DFT results

formula  space group  system  theory  remark  result  experimental value
rhombohedral CuGaInO4  R3m  -0.75% uniaxial strain along [11-20]  DFT-PBE  -  lattice constant a 3.432 Å; lattice constant c 24.95 Å; density 6.146 g/cm³; mean distance to the nearest neighbour 1.998 Å; shortest distance from Cu to its first shell of neighbours 1.993 Å; longest distance from Cu to its first shell of neighbours 2.174 Å  -
TlInAsBr  Fmmm  -1% biaxial strain in the (100) plane  DFT-PBEsol  -  theoretical band gap 0.0 eV  -
LaMn4Cu  Amm2  -  DFT-PBE  -  lattice constant a 3.978 Å; lattice constant b 16.24 Å; lattice constant c 9.447 Å  -
LuInGa2O6  R3  +0.8% biaxial strain in the (0001) plane  DFT-PBEsol  -  lattice constant a 5.289 Å; lattice constant c 14.11 Å; density 7.655 g/cm³; mean distance to the nearest neighbour 1.999 Å; shortest distance from Lu to its first shell of neighbours 2.140 Å; longest distance from Lu to its first shell of neighbours 2.271 Å  -
tetragonal MoPbBa2O6  P4/mmm  -  revPBE  doubtful: it includes the strain energy of another functional's geometry  formation energy -1.9 eV per atom  -
orthorhombic CdNaSb  Pnma  -1.2% biaxial strain in the (100) plane  DFT-PBEsol  -  volume 26 Å³ per atom  -
orthorhombic germanium(II) selenide  Ibam  at 2 GPa  PET-OMat-S (machine-learned potential)  -  volume 24 Å³ per atom  GeSe (Pnma) at ambient pressure: volume = 22.91 Å³/atom (diffraction)
Mg2TiSiO6  R-3  R-3 order with 0% unlike pairs  DFT-PBEsol  -  theoretical band gap 3.6 eV  -
Sc2V2IrCu  P4/mmm  -  SevenNet-l3i5 (machine-learned potential)  -  elastic constant C44 42.77 GPa; Poisson's ratio (Hill average) 0.380; longitudinal speed of sound in a polycrystal 4.489 km/s; transverse speed of sound in a polycrystal 1.975 km/s; elastic Debye temperature 261.5 K  -
WMo  R-3m  -  WC  -  density of states within about 0.2 eV of the Fermi level 0.765 states/eV per atom; mean Fermi velocity 6.988 10⁵ m/s  -
orthorhombic Nb3HfSi4  Pmmm  -  LDA (VWN)  -  density of states within about 0.2 eV of the Fermi level 0.486 states/eV per atom  -
tetragonal AgCr3N  P-4m2  -  HSE03  -  net magnetic moment 0.0 μB per atom  -